First-principles data

With r2SCAN meta-GGA, we obtain for Al2GeC (No. 194) a volume of 13 Å^3/atom.
Calculations on B2AsP (No. 115) with r2SCAN meta-GGA yield a volume of 13 Å^3/atom.
With r2SCAN meta-GGA, we obtain for ErScNi (Pmc21) a volume of 20 Å^3/atom.
Calculations on Mg2Fe3Ni9P7 (No. 11) with r2SCAN meta-GGA yield a volume of 12 Å^3/atom.
With HSE06 hybrid DFT, we obtain for Ga5IrSi3O15 (No. 11) a volume of 11 Å^3/atom.
With r²SCAN+rVV10, we obtain for Hg10CdRuSe4S8 (P1) (no spin) a volume of 26 Å^3/atom.
Calculations on KGaAs2O7 (No. 2) with r2SCAN meta-GGA yield a volume of 14 Å^3/atom. Measurements on it find a volume of 13.77 Å³/atom (293 K, diffraction).
With HSE06 hybrid DFT, we obtain for AgSbO3 (silver metaantimonate) (No. 167) a volume of 12 Å^3/atom. Measurements on AgSbO3 (Fd-3m) find a volume of 13.44 Å³/atom (298 K, diffraction).
Calculations on Cd2ZnTeSe2 (P3m1) with r2SCAN meta-GGA yield a volume of 29 Å^3/atom.
Calculations on SnO2 (tin(IV) oxide) (No. 150) with r2SCAN meta-GGA yield a volume of 12 Å^3/atom. Experiment gives SnO2 (P42/mnm) a volume of 11.92 Å³/atom (diffraction).
With r2SCAN meta-GGA, we obtain for Ba2FeCu3As4 (No. 132) a volume of 21 Å^3/atom.
With HSE06+D3, we obtain for GaSBr (No. 29) a volume of 25 Å^3/atom.